Computed values

MgHgTe2 [P3m1] was studied in GGA-PBEsol (remark: without LO-TO splitting), where its ω_max(Γ) equals 261 1/cm.
C1 Mg1 N2 [C2/m, No. 12] was studied in GGA-PBEsol, where its calculated VBM–CBM gap equals 3.64 eV.
Within DFT-LDA, C2 N2 Nb1 Ta3 [Pmm2, No. 25] is found to have a near-Fermi-level density of states (DOS, window half-width ≈ 0.2 eV) of 0.530 states/eV per atom.
Within HSE, C1 Sb1 Zr6 [R-3, No. 148] is found to have a frequency of the lowest Γ-point optical mode (negative values denote imaginary frequencies) of 63.53 1/cm.
Hg3 S2 Se1 [C2/c, No. 15] was studied in r²SCANh, where its calculated VBM–CBM gap equals 2.30 eV.
Within HSE, Au1 Mo1 Ta1 [Cmmm, No. 65] is found to have a ΔHf of -0.04 eV atom⁻¹.
Within r²SCAN, Au1 Ba1 Si1 [P63/mmc, No. 194] is found to have a D_calc of 7.370 g cm⁻³, an average nearest-neighbor distance ⟨dNN⟩ of 2.850 angstrom, an a-axis lattice constant of 4.337 angstrom, a unit cell dimension c of 10.03 angstrom and a ⟨d⟩ from the Au site to its 3 NNs of 2.504 angstrom.
Within HSE, MgHg3Se2Te2 [Cmm2] is found to have a calculated minimum direct energy gap of 0.643 eV and a hole effective mass mh* harmonically averaged over directions of 0.154 m0.
Within optB86b-vdW, Au1 Cu4 In1 Sn2 [Pmm2, No. 25] is found to have a near-Fermi-level density of states (DOS, window half-width ≈ 0.4 eV) of 0.413 states/eV per atom.
Within GGA-PBEsol, C1 Hf1 N1 Nb1 [Pmma, No. 51] is found to have a θD from elastic constants of 560.9 K.
Ag1 In2 Zn1 [P4mm, No. 99] was studied in vdW-DF2 (remark: doubtful), where its ⟨vF⟩ equals 8.322 10⁵ m/s.
Ag1 Cu7 [Fm-3m, No. 225] was studied in EAM (force field), where its polycrystalline longitudinal sound velocity equals 3.942 km/s, its transverse sound velocity vt of the polycrystalline aggregate equals 1.519 km/s and its θD from elastic constants equals 220.1 K.
Ge3 In4 O14 Si1 [R-3m, No. 166] was studied in GGA-PBEsol, where its electron effective mass m* equals 0.21 m0.
P1 Sb3 Si2 Zn2 [C2, No. 5] was studied in GGA-PBEsol (remark: doubtful), where its mean high-frequency relative permittivity equals 15.89 and its directionally averaged long-wavelength refractive index equals 3.986.
Ga2 Te5 [I4/m, No. 87] (uniaxial [100] strain of +2.25%) was studied in GGA-PBEsol (remark: without LO-TO splitting), where its ω_max(Γ) equals 231 1/cm.
In the lab, unstrained BAs (F-43m) shows a volume of 13.63 Å³/atom (diffraction). Within HSE, cubic BAs [F-43m] (-1.5% uniaxial strain along [001]) is found to have an atomic volume of 13.5 A^3/atom.
Within GGA-PBEsol, Cu1 Ni6 Ta1 [P-6m2, No. 187] is found to have a calculated VBM–CBM gap of 0.00 eV.
Within HSE, Ca1 Mg1 S1 Se1 [Amm2, No. 38] (-3.6% uniaxial deformation along [010], cell otherwise fixed) is found to have a calculated minimum direct energy gap of 3.664 eV, a strain energy of 8.379 meV atom⁻¹ and a uniaxial normal stress (compression negative) of -3.237 GPa.
Within GGA-PBEsol, Li1 Sc1 Se1 Te1 [P3m1, No. 156] is found to have an atomic volume of 24.8 A^3/atom.
W4AlGe [I422] was studied in HSE, where its calculated VBM–CBM gap equals 0.00 eV.
Mo2 S4 V1 [C2/m, No. 12] was studied in GGA-PBEsol (remark: not the ground state), where its ΔHf equals -0.89 eV atom⁻¹.
Within r²SCAN, L12 TaCo3 [Pm-3m, No. 221] ((001) plane strained biaxially by +1.5%) is found to have a calculated VBM–CBM gap of 0.00 eV.
Within HSE, Cu2 In1 [Cmcm, No. 63] (under 4 GPa) (remark: without LO-TO splitting) is found to have an ω_max(Γ) of 212 1/cm.
Cd2 In1 K1 S2 Se2 [Fmm2, No. 42] was studied in r²SCAN, where its calculated minimum direct energy gap equals 1.401 eV.
Within r²SCAN, Ga2 S1 Se1 Te2 Zn1 [P1, No. 1] is found to have a maximum distance from S to its first-shell neighbors of 2.384 angstrom.
Cu6SnWSe4S4 [Imm2] was studied in PET-MAD-S 1.6 (machine-learned potential), where its Hill-averaged shear modulus GH equals 22.42 GPa, its polycrystalline Young's modulus (Hill) equals 59.35 GPa, its highest zone-center phonon frequency of the computed cell equals 413.1 1/cm, its mixing energy relative to Cu6SnWSe8 and Cu6SnWS8 in the F-43m structure equals 2.309 meV atom⁻¹, its isotropic Poisson ratio (VRH) equals 0.323 and its polycrystalline longitudinal sound velocity equals 3.930 km/s.
Within r²SCAN+D3(BJ)-ATM, Ca2 O5 Rb1 Ta1 [Immm, No. 71] is found to have a calculated minimum direct energy gap of 3.835 eV.
Al1 B2 Ga1 N4 [Pm, No. 6] was studied in DFT-LDA, where its ΔHf equals -1.13 eV atom⁻¹.
Within r²SCAN, ordered Mo0.5W0.5Se3 [C2/m, No. 12] is found to have a ΔHf of -0.26 eV atom⁻¹.
Ni1 Sn2 [R-3m, No. 166] (at the lattice parameters of AuSn2) was studied in HSE, where its near-Fermi-level density of states (DOS, window half-width ≈ 0.2 eV) equals 0.427 states/eV per atom.
In experiments on Ga0.4Al0.6N (alloy, P63mc), the band gap is 5.0 eV (film, 10 K, band-edge photoluminescence peak). ordered Ga0.4Al0.6N [Imm2, No. 44] was studied in HSE, where its calculated minimum direct energy gap equals 4.233 eV.
S2 Se3 Sn6 Te1 [P2/m, No. 10] was studied in r²SCAN (remark: without LO-TO splitting), where its ω_max(Γ) equals 201 1/cm.